Computed values

crystal  symmetry  method  cell volume per atom [A^3/atom]  measured
V$_3$Ba$_2$O$_9$  #4  r²SCAN+U  14.9  volume = 14.70 Å³/atom (diffraction)